Calculated properties

We ran GFN1-xTB (tight binding) on Ga5P4As (I-4m2) and found that its elastic stiffness coefficient c44 is 47.42 GPa, its Hill-averaged Poisson ratio is 0.263, its empirically predicted hardness HV is 5.653 GPa, its vL (polycrystal) is 5.403 km s⁻¹, its transverse sound velocity vt of the polycrystalline aggregate is 3.062 km s⁻¹ and its Debye characteristic temperature from elastic data is 357.7 K. When monoclinic LiYCl4 (C2/m, #12) (under uniaxial strain of +1% in the [010] direction) is calculated with rVV10, the computed minimum vertical band gap is 3.684 eV. We ran r2SCAN meta-GGA on cubic BaPt4Cd (F-43m, #216) (at the lattice parameters of BaPt4In) (remark: without LO-TO splitting) and found that its highest phonon wavenumber at q = 0 (without LO–TO splitting) is 191 cm-1. We ran SevenNet-l3i5 (machine-learned potential) on MgAu2SnTe4 (I-4) and found that its mean atomic volume is 33.8 Å3/atom. When triclinic GaSbSSe3 (P1, #1) is calculated with PET-OMat-S+D3(BJ) (machine-learned potential), the isotropic shear modulus μ (Hill approximation) is 16.79 GPa, the VRH Young's modulus is 39.91 GPa, the Hill-averaged Poisson ratio is 0.189, the vL (polycrystal) is 3.026 km s⁻¹, the transverse sound velocity vt of the polycrystalline aggregate is 1.875 km s⁻¹ and the Debye characteristic temperature from elastic data is 206.0 K. When rhombohedral BSiPN4 (R3, #146) is calculated with DFT (PBEsol), the effective mass of electrons is 1.53 m₀. When B20 RuGe (P213, #198) (under uniaxial strain of -1% in the [001] direction) is calculated with LDA (VWN) (remark: doubtful: the gap is so narrow that the bands may be crossed or inverted), the computed E_gap is 0.08 eV. As measured, unstrained RuGe (B20 cubic, P213) has a band gap of 0.15 eV (ceramic, electrical resistivity). We ran r2SCAN+D3(BJ)-ATM on rhombohedral Sc2CdO4 (R3m, #160) and found that its formation energy is -3.02 eV per atom.